{"formula": "RbKFe2Se4", "sg": "C2", "xc": "r2SCAN", "calculated energy gap [eV]": 1.1}
{"formula": "Na2BeSi5O12", "sg": "C2", "xc": "r2SCAN", "calculated energy gap [eV]": 6.1}
{"formula": "tetragonal Th2SbON", "sg": "I-4m2", "xc": "HSE06", "calculated energy gap [eV]": 1.0}
{"formula": "monoclinic Li3AlF6", "sg": "P21/c", "xc": "r2SCAN", "calculated energy gap [eV]": 9.4}
{"formula": "hexagonal LiZnAs", "sg": "P63mc", "xc": "r2SCAN", "calculated energy gap [eV]": 1.1, "expt.": "LiZnAs (F-43m): band gap = 1.5 eV (direct)"}
{"formula": "Ba2NiF6", "sg": "I4/mmm", "xc": "r²SCAN+U", "calculated energy gap [eV]": 5.0}
{"formula": "trigonal CuAlCl4", "sg": "P3121", "xc": "HSE06", "calculated energy gap [eV]": 4.6, "expt.": "CuAlCl4 (P-42c): optical gap = 4.39 eV (powder, diffuse reflectance)"}
{"formula": "triclinic K4CuO4", "sg": "P-1", "xc": "r2SCAN", "calculated energy gap [eV]": 1.0}
{"formula": "monoclinic Cs2NaAcI6", "sg": "C2/m", "xc": "r²SCAN+rVV10", "calculated energy gap [eV]": 4.0}
{"formula": "triclinic Ba3Cu5O10", "sg": "P-1", "xc": "r2SCAN", "calculated energy gap [eV]": 0.0}
{"formula": "Li2Ni3RuO8", "sg": "Cm", "xc": "r²SCAN+U", "calculated energy gap [eV]": 0.6}
{"formula": "KLaS2", "sg": "R-3m", "xc": "HSE06", "calculated energy gap [eV]": 3.5, "expt.": "KLaS2 (R-3m): optical gap = 3.82 eV (at room temperature, from the photoluminescence excitation spectrum, on a lightly Eu-doped single crystal)"}
{"formula": "hexagonal Sc2Hf3Pt3C", "sg": "P63/mcm", "xc": "r2SCAN", "calculated energy gap [eV]": 0.0}
{"formula": "orthorhombic Cs4O(CO3)", "sg": "Cmc21", "xc": "HSE06", "calculated energy gap [eV]": 2.6}
{"formula": "SbAsCl5F3", "sg": "Cm", "xc": "r²SCAN+D4", "calculated energy gap [eV]": 2.6}
{"formula": "monoclinic Na3CuF4", "sg": "C2", "xc": "r²SCAN+rVV10", "calculated energy gap [eV]": 1.8}